Simulation summary

At the r²SCAN+SOC level, L10 CoPt (P4/mmm) shows a net spin moment of 1.20 μB/atom. In the lab, it shows a net moment of 1.2 μB/atom.
According to HSE06, C38-type MnAlGe (-1% biaxial strain in the (110) plane) has a net spin moment of 1.18 μB/atom. In the lab, unstrained MnAlGe (Cu2Sb type, P4/nmm) shows a saturation moment per atom of 0.567 μB (spontaneous moment).
According to SCAN, CoAg2Cu (P4/mmm) has a net spin moment of 0.50 μB/atom.
According to r2SCAN, rhombohedral PbRuF6 (R-3) has a net spin moment of 0.25 μB/atom.
At the HLE17 level, monoclinic K2InCoO4 (Cm) shows a net spin moment of 0.00 μB/atom.
According to LDA, trigonal Ta2Re2S7Se (P3m1) has a net spin moment of 0.00 μB/atom.
According to GAM, tetragonal Pt8Ni2ZnHg (I4/mmm) has a net spin moment of 0.28 μB/atom.
According to r2SCAN, BaCrNiAs2 (I-4m2) (+3.6% biaxial strain in the (100) plane) (remark: doubtful) has a net spin moment of 0.40 μB/atom.
According to v2-sregTM, CuCrSe2 (R3m) (at 10 GPa) has a net spin moment of 0.75 μB/atom.
At the PBEsol level, cubic BaSrMnTeO6 (F-43m) (remark: not the ground state) shows a net spin moment of 0.50 μB/atom.
According to rev-vdW-DF2+SOC, BaSrNi2O6 (Fm-3m) (remark: doubtful) has a net spin moment of 0.20 μB/atom.
According to HSE06, trigonal SrCrF6 (P312) has a net spin moment of 0.25 μB/atom.
According to LDA, Ta4TiC2N3 (P3m1) has a net spin moment of 0.00 μB/atom.
According to r2SCAN, D019 WCo3 (P63/mmc) (+1.5% biaxial strain in the (10-10) plane) has a net spin moment of 0.47 μB/atom.
According to PBEsol+SOC, orthorhombic Mg5TiAl2 (C222) has a net spin moment of 0.13 μB/atom.
According to HSE06, FePt (Fddd) has a net spin moment of 1.93 μB/atom. In experiments on FePt (P4/mmm), the saturation moment per atom is 1.7 μB (magnetization).